Computed values

- platinum(II) iodide [Pmna, #53]: HSE06 calculated least direct gap 0.53 eV
- Al2MgTe4 [Amm2, #38]: HSE06 calculated least direct gap 1.53 eV
- FePrO4 [P2_1/c, #14]: r2SCANh (remark: 4f levels left out) calculated least direct gap 1.51 eV
- Y2CF2 [P6_3mc, #186]: HSE06 calculated least direct gap 2.04 eV
- VTiO3 [R3c, #161]: HSE06 calculated least direct gap 1.53 eV
- MgNaBr3 [R-3, #148]: HSE06 calculated least direct gap 5.46 eV
- Na2B14P2O5N14H2 [P-1, #2]: HSE06 calculated least direct gap 5.81 eV
- ordered Mg0.5Hg0.5As2 [F222, #22]: HSE06 calculated least direct gap 1.57 eV
- ScHO [P2_1/c, #14]: HSE06 calculated least direct gap 4.81 eV
- AlSi3C3N [P3m1, #156]: PBE0 calculated least direct gap 5.60 eV, density 3.25 g/cm³, energy above competing phases 27 meV/atom
- zinc tin nitride [Pmc2_1, #26]: HSE06 calculated least direct gap 1.32 eV, calculated band gap with spin-orbit coupling 1.32 eV
- MgCaNaSbO [Pmmm, #47]: HSE06 calculated least direct gap 0.34 eV
- Na9CoGe6O18 [R3c]: HSE06 calculated least direct gap 4.61 eV, calculated band gap with spin-orbit coupling 4.60 eV
- MgScCN3 [R3m, #160]: HSE06 calculated least direct gap 4.80 eV
- GaCsSi7Te12 [P1, #1]: HSE06 calculated least direct gap 2.47 eV, calculated band gap with spin-orbit coupling 2.43 eV, density 3.36 g/cm³, energy above competing phases 22 meV/atom
- In2Ca2Te3 [R-3m, #166]: r2SCAN calculated least direct gap 1.18 eV
- Zr6BeCl12 [R-3, #148]: HSE06 calculated least direct gap 1.71 eV
- InBeKSiS4 [C2, #5]: HSE06 calculated least direct gap 3.11 eV, calculated band gap with spin-orbit coupling 2.78 eV
- ordered W0.5Mo0.5S2 [R3m, #160]: HSE06 calculated least direct gap 1.91 eV [expt.: W0.5Mo0.5S2 (alloy, P63/mmc): smallest direct gap = 1.92 eV (80 K, reflectance)]
- ordered In0.25Ga0.75N [P-43m, #215]: HSE06 calculated least direct gap 2.14 eV [expt.: In0.25Ga0.75N (alloy, wurtzite, P63mc): band gap = 2.71 eV (film, spectroscopic ellipsometry)]
- Al2O3 [C2/m]: HSE06 calculated least direct gap 5.59 eV [expt.: Al2O3 (R-3c): band gap = 8.8 eV]
- SnPt2Zn2O8 [Pnnm, #58]: HSE06 calculated least direct gap 2.98 eV
- BiLi2SbS4 [R-3m, #166]: HSE06 calculated least direct gap 1.62 eV
- NaCl-type lanthanum nitride: HSE06 calculated least direct gap 0.79 eV